formula & space group & case & expt. & theory & result \\
\hline
Hf3CN2 & #182 & - & - & PET-MAD-S 1.6 (machine-learned potential) & mean atomic volume 11.9 A^3/atom \\
TiReSe4 & #187 & - & - & rev-vdW-DF2 & density of electronic states g(E) within roughly 0.2 eV on either side of the Fermi level 0.738 states/eV per atom; spin polarization near E_F 4.65 %; max. atomic spin moment m_s 0.108 Bohr magnetons \\
ThHg2 & #194 & biaxially strained by -1.2% in the (10-10) plane & unstrained ThHg2 (P63/mmc): a = 4.822, c = 7.438 Å (diffraction) & r2SCAN & unit cell dimension c 7.508 angstrom; crystallographic density D_x 13.72 g/cc; mean NN distance 2.981 angstrom; d_min(Hg–first shell) 2.870 angstrom; distance from Hg to its farthest first-shell neighbor 3.625 angstrom; strain perpendicular to the (10-10) plane 1.169 % \\
Ge3Sn2C3 & P3m1 & - & - & rev-vdW-DF2 & mean atomic volume 16.3 A^3/atom \\
ZrSi & Cmmm & on the lattice of TiSi & - & PBE & mean NN distance 2.633 angstrom; mean distance between the zirconium site and the 12 closest atoms 2.754 angstrom \\
PdNi3GeSi3 & #6 & biaxially strained by -1.5% in the (100) plane & - & PBEsol & distance from Ge to its farthest first-shell neighbor 2.799 angstrom; strain perpendicular to the (100) plane 1.542 % \\
cubic double perovskite lead scandium niobate & - & - & - & PBE & ΔH_f -2.25 eV atom⁻¹ \\
HfZr3O8 & #115 & - & - & PBEsol & lattice parameter a 3.580 angstrom; unit cell dimension c 10.34 angstrom; crystallographic density D_x 7.271 g/cc; mean NN distance 2.072 angstrom; d_min(O–first shell) 2.068 angstrom; distance from O to its farthest first-shell neighbor 2.074 angstrom \\